First-principles data

According to PET-OMat-S (machine-learned potential), Pb2TeSe (Pmc21) has a volume of 33.5 Å³ per atom.
According to PBE+D3(BJ), V₂TaAsS₆ (Cm) has a volume of 18.7 Å³ per atom.
At the PET-OMat-S (machine-learned potential) level, NbW₂ZrSi₄ (Pm) shows a volume of 15.4 Å³ per atom.
According to MACE-MPA-0 (machine-learned potential), YMn₆Sn₄Ge₂ (P6/mmm) has a volume of 17.0 Å³ per atom.
At the DFT-PBEsol level, ilmenite-type CdTiO₃ shows a volume of 11.7 Å³ per atom. When CdTiO3 (R-3) is measured, the volume is 11.85 Å³/atom (diffraction).
According to EAM (force field), L12 Pd₃Au has a volume of 15.3 Å³ per atom.
According to PBEsol+D3, Ge₃Si₃N₈ (Pm) has a volume of 11.5 Å³ per atom.
At the DFT-r2SCAN level, Nb2Cd3Sb3P (R3m) shows a volume of 26.9 Å³ per atom.
At the PBEsol+U level, CaWO₄ (I4₁/amd) shows a volume of 14.9 Å³ per atom. Experimentally, CaWO4 (I41/a) has a volume of 13.03 Å³/atom (diffraction).
According to DFT-PBE, monoclinic InGaO3 (C2/m) has a volume of 12.8 Å³ per atom. When InGaO3 (P63/mmc) is measured, the volume is 11.42 Å³/atom (diffraction).
According to DFT-r2SCAN, InB₃N₂P₂ (Cm) has a volume of 13.1 Å³ per atom.
At the PBE+D3(BJ) level, CeLaTe₆ (Amm2) shows a volume of 30.5 Å³ per atom.
At the DFT-r2SCAN level, CsRbPtI₆ (F4̄3m) shows a volume of 42.0 Å³ per atom.
According to DFT-r2SCAN, KRbSn₂O₃ (R3̄m) has a volume of 22.4 Å³ per atom.
At the PET-OMAD-S (machine-learned potential) level, VNiF (R3m) shows a volume of 10.9 Å³ per atom.
According to DFT-PBEsol, GeSiO4 (C2) has a volume of 15.8 Å³ per atom.
At the SevenNet-0 (machine-learned potential) level, Sr2Pd4BiAsP2 (Amm2) shows a volume of 21.1 Å³ per atom.
At the DFT-PBE level, Sr₂H₃I (P3̄m1) shows a volume of 20.0 Å³ per atom.
According to DFT-r2SCAN, Cu has a volume of 11.4 Å³ per atom. In the lab, it shows a volume of 11.81 Å³/atom (diffraction).
According to DFT-PBEsol, Si3Ge (P-4m2) has a volume of 20.6 Å³ per atom.
At the PET-OMat-S (machine-learned potential) level, Ti₂TaNbRu₈Al₄ (I4/mmm) shows a volume of 14.5 Å³ per atom.
According to DFT-r2SCAN, B1 HfC has a volume of 12.5 Å³ per atom.
At the DFT-r2SCAN level, IrRhAl₂ (P4/mmm) shows a volume of 13.3 Å³ per atom.
At the DFT (LDA) level, K₂Sn₂O₃ (R3̄m) shows a volume of 19.9 Å³ per atom. In experiments on K2Sn2O3 (R-3m), the volume is 21.28 Å³/atom (diffraction).